Calculated properties

* KSeO$_2$F [Cc]: r²SCANh formation enthalpy -1.62 eV/atom
* Li2GeO3 [C2/c]: PBE0 computed smallest valence-to-conduction band separation at the same k-point 7.49 eV, density 4.46 g/cc [lab value: Li2GeO3 (Cmc21): optical gap 6.0 eV, density 3.49 g/cm³ (single crystal)]
* Na$_2$CaCdAs$_2$ [Pmc2$_1$]: HSE06 with spin-orbit coupling single-axis share of the spin texture at the conduction band minimum in HSE06 61 %, conduction-band-edge spin splitting calculated with HSE06 0.000 meV, energy gap E$_g$ from the HSE06 hybrid functional with spin–orbit interaction 0.80 eV, fraction of the valence-band-edge spin texture along a single axis (HSE06) 100 %, HSE06 spin-splitting energy ΔE at the VBM 31 meV, Rashba parameter at the conduction band minimum (HSE06) 0.09 eV Å
* HfTa$_{15}$O$_{35}$ [Amm2]: r2SCAN meta-GGA magnetization M 0.00 μB per atom
* Ta6NbAl [Pmn21]: r2SCAN meta-GGA atomic volume 17.9 A^3/atom
* Y$_2$AlNbO$_7$ [Cm]: r2SCAN meta-GGA formation enthalpy -3.45 eV/atom
* rock-salt PbSe: r²SCAN+rVV10 density 8.21 g/cc, energy above the lowest-energy combination of other phases -358 meV atom⁻¹, atomization energy per atom 3.57 eV/atom [lab value: density 8.26 g/cm³ (rock salt), cohesive energy 523 kJ/mol, or 2.71 eV per atom (heats of formation)]
* Li4CuAs2 [R3m]: linear response in PBEsol electron-phonon coupling parameter λ$_{el}$-ph 0.27
* W$_2$MoSe$_4$S$_2$ [P3m1]: r²SCAN+D4, averaged at 300 K mean hole effective mass m$_h$* 0.75 mₑ
* AgOCN [P21/m]: optB86b-vdW density 4.15 g/cc, energy above the lowest-energy combination of other phases 265 meV atom⁻¹ [lab value: density 4 g/cm³ (293 K)]
* BaGaGeH [P3m1]: r2SCAN meta-GGA computed Kane parameter E$_p$ for the transition across the lowest direct bandgap 13.52 eV, computed absorption onset relative to the band gap 0.05 eV
* Ba$_2$SbCl [R-3m]: HSE06 hybrid DFT computed smallest valence-to-conduction band separation at the same k-point 1.54 eV
* TlBa$_2$Br$_3$F$_2$ [I4/mmm]: r²SCAN+rVV10 density 5.40 g/cc, energy above the lowest-energy combination of other phases 64 meV atom⁻¹, atomization energy per atom 4.41 eV/atom
* CdZn(CO3)2 [P-1]: r2SCAN meta-GGA density 4.76 g/cc, energy above the lowest-energy combination of other phases 13 meV atom⁻¹, atomization energy per atom 5.01 eV/atom
* CsPd$_4$CdTe$_2$ [P4/mmm]: r2SCAN meta-GGA magnetization M 0.00 μB per atom
* B2 ScRu: PBEsol with the coupling to phonons Sommerfeld coefficient 5.60 mJ/(mol K²)
* Bi2Te5O13 [P-1]: r²SCAN+rVV10 formation enthalpy -1.21 eV/atom
* Nb$_2$CAs MAX phase: DFT (PBEsol) electrical resistivity at 300 K 17.2 uOhm cm [lab value: resistivity 130 μΩ cm (211 MAX phase, 300 K)]
* TiNbCN [R3m]: r2SCAN meta-GGA magnetization M 0.00 μB per atom
* LiBeF3 [Cc]: HSE06 hybrid DFT computed smallest valence-to-conduction band separation at the same k-point 9.95 eV
* CdAs$_2$O$_6$ [P-31m]: a calculation of effective masses (r²SCAN on HSE06's structure, without spin-orbit coupling) m$_h$* along the lightest direction 2.16 mₑ, largest principal effective mass of holes 2.24 mₑ, energy separation between the highest and second-highest valence bands at the VBM k-point 0.28 eV, r2SCAN minimum direct CB1–CB2 splitting near the CBM 3.04 eV, minimum splitting between the top two valence bands near the VBM 0.00 eV
* LaY$_2$In [P4/mmm]: r2SCAN meta-GGA largest atomic magnetic moment 0.36 μ_B, spontaneous magnetization 0.15 T, Fermi-level spin polarization magnitude 18 %, ferromagnetic stabilization energy relative to the lowest competing magnetic order 23.8 meV per magnetic atom
* CrSnO$_2$F [P4mm]: r²SCAN+rVV10 density 5.96 g/cc, energy above the lowest-energy combination of other phases 165 meV atom⁻¹, atomization energy per atom 4.86 eV/atom
* HgInGaTe$_4$ [I-4]: r2SCAN meta-GGA formation enthalpy -0.39 eV/atom
* Na$_3$Sb(AsF$_6$)$_2$F$_6$ [P-3]: r2SCAN meta-GGA magnetization M 0.00 μB per atom
* IrGaSi [F-43m]: DFT (PBEsol) atomic volume 16.0 A^3/atom
* LuHg3 [Cmcm]: r2SCAN meta-GGA formation enthalpy -0.32 eV/atom
* Ba(BH$_4$)Br [R3m]: r2SCAN meta-GGA clamped-ion dielectric permittivity ε(∞) 3.05
* cubic BaPbO$_3$: HSE06 with spin-orbit coupling bandgap calculated using HSE06 with SOC 0.00 eV, E$_{inv}$ (HSE06, negative for inverted bands) 0.21 eV
* SrPtSn [Pnma]: r2SCAN meta-GGA ⟨σ$_{abs}$⟩/V over the 700–1350 nm band for a small sphere in H₂O 7.3 μm² per μm³, ⟨σ$_{abs}$⟩/V over the 400–700 nm band for a small sphere in H₂O 21.7 μm² per μm³
* NiGa2Se4 [I4/m]: r²SCAN+rVV10 computed electronic band gap 1.16 eV
* Cd$_2$P$_3$Cl [C2/c]: r²SCAN+rVV10 dn_avg/dP 13.26 10⁻³ per GPa, maximum stress-optic coefficient 30.1 per TPa, maximum acousto-optic figure of merit M$_2$ for longitudinal waves 21.26 10⁻¹⁵ s³/kg, maximum Brillouin figure of merit n⁷p²/(ρv) 1030.2 10⁻⁹ m² s/kg